Rb3LiPb2F9 [P-3m1] by DFT-r2SCAN => ΔH_f -2.68 eV atom⁻¹
Na5AuSe12 [P21] by r2SCAN+rVV10 => ΔH_f -0.59 eV atom⁻¹
triclinic Li3Nb4O12Zn [P1] by DFT-r2SCAN => ΔH_f -2.65 eV atom⁻¹
triclinic C10H11NO4 [P-1] by r2SCAN+rVV10 => ΔH_f -0.25 eV atom⁻¹
Li4MgPoO6 [C2] by DFT-r2SCAN => ΔH_f -1.90 eV atom⁻¹
orthorhombic Br2FGa [Pnna] by r2SCAN+rVV10 => ΔH_f -1.53 eV atom⁻¹
monoclinic AlAu2Ga [P21/c] by DFT-r2SCAN => ΔH_f -0.25 eV atom⁻¹
Ag [R-3m] by DFT-r2SCAN => ΔH_f 0.00 eV atom⁻¹
trigonal Ca2Cu4GeSi [P-3m1] by DFT-r2SCAN => ΔH_f -0.32 eV atom⁻¹
W2Mo5 [C2/m] by DFT-r2SCAN => ΔH_f 0.00 eV atom⁻¹
tetragonal AgCoNNi2 [P4/mmm] by DFT-r2SCAN => ΔH_f 0.05 eV atom⁻¹
hexagonal IrPd2Sc3Sn3 [P-62m] by DFT-r2SCAN => ΔH_f -0.89 eV atom⁻¹
monoclinic Ag2CoF6Zn [P21/c] by r2SCAN+U => ΔH_f -1.97 eV atom⁻¹
MgNi2 [Fd-3m] by DFT-r2SCAN => ΔH_f -0.16 eV atom⁻¹ [experiment: MgNi2 (P63/mmc): formation enthalpy = -53.09 kJ/mol (calorimetry)]
rhombohedral AsBr6K2Tl [R3] by r2SCAN+rVV10 => ΔH_f -1.14 eV atom⁻¹
monoclinic Br2ClNbO [C2] by r2SCAN+rVV10 => ΔH_f -1.70 eV atom⁻¹
monoclinic F5FeSr [P21/c] by r2SCAN+U => ΔH_f -3.35 eV atom⁻¹
LuAm2TaO6 [P21/c] by DFT-r2SCAN => ΔH_f -3.32 eV atom⁻¹
Pd4SnSi3 [Pm] by DFT-r2SCAN => ΔH_f -0.46 eV atom⁻¹
triclinic C9H10NO9Tb [P-1] by r2SCAN+rVV10 => ΔH_f -0.98 eV atom⁻¹
monoclinic C3Cr2Ho2 [C2/m] by DFT-r2SCAN => ΔH_f -0.38 eV atom⁻¹
orthorhombic Sb2SiSr5 [Pnma] by r2SCAN+rVV10 => ΔH_f -0.99 eV atom⁻¹
tetragonal IrMn2Si [I-4m2] by DFT-r2SCAN => ΔH_f -0.47 eV atom⁻¹
monoclinic Mo3Nb6Ti [P21/m] by DFT-r2SCAN => ΔH_f -0.07 eV atom⁻¹
trigonal AlHf2Ni4Zn [P-3m1] by DFT-r2SCAN => ΔH_f -0.54 eV atom⁻¹
rhombohedral Au3Pd3Sc2 [R32] by DFT-r2SCAN => ΔH_f -0.72 eV atom⁻¹
tetragonal Cu4Ga4Pd [I4/mmm] by DFT-r2SCAN => ΔH_f -0.13 eV atom⁻¹
orthorhombic Ba2HO10Ru3 [P212121] by DFT-r2SCAN => ΔH_f -1.72 eV atom⁻¹
rhombohedral CaCl6Na2V [R3] by r2SCAN+U => ΔH_f -2.11 eV atom⁻¹
orthorhombic Al4RuY [Pmma] by DFT-r2SCAN => ΔH_f -0.62 eV atom⁻¹
La5Rh2Pt2 [Cmce] by DFT-r2SCAN => ΔH_f -0.92 eV atom⁻¹
monoclinic Al3Pd2Y2 [C2/m] by DFT-r2SCAN => ΔH_f -0.83 eV atom⁻¹